[DFT (LDA)] Li1 P1 Sr1 (11-20) surface (space group #187), 8.5 Å slab: computed lowest direct band-gap energy E_dir = 0.413 eV
[DFT-HSE06] MgScPt, (001) film, about 8 Å thick (on the ordered crystal's own axes), with Ti for the outermost Sc: vacuum work function = 3.93 eV
[DFT-PBEsol] Cr1 Ir3 La2 P4 (space group #115), neutral Cr-on-P antisite defect (site 1 of 3), relative to the pure elements, supercell of 30 atoms (remark: not the ground state): E_form = 2.38 eV
[DFT-r2SCAN] Pb7 S2 Se2 Te3 (space group #2): computed lowest direct band-gap energy E_dir = 0.731 eV
[DFT-HSE06] Ag3PO4 (space group R3c) (remark: doubtful): optical absorption threshold at 10 per micron = 5.199 eV, R(589 nm) = 8.702 %, RI at 589 nm = 1.837, Im(ñ) at 589 nm = 0.008, RI at 193 nm = 2.168, Im(ñ) at 193 nm = 0.454; vs measured: Ag3PO4 (P-43n): refractive index 1.975 (powder, at 589 nm, grain immersion in index oils)
[r2SCAN-L] Ba6 Ga5 N1 (space group #167): near-Fermi-level density of states (DOS, window half-width ≈ 0.4 eV) = 0.474 states/eV per atom
[rVV10] Ge3 Ni2 Zr1 (space group #139), substitutional As impurity at the Ge site (5-fold site), 1/12 substitution (remark: doubtful: it includes the strain energy of another functional's geometry): substitution energy E_sub = -0.20 eV
[DFT-HSE06] Bi1 F6 Mo1 (space group #148): maximum spin magnetic moment on a single atom = 2.015 μB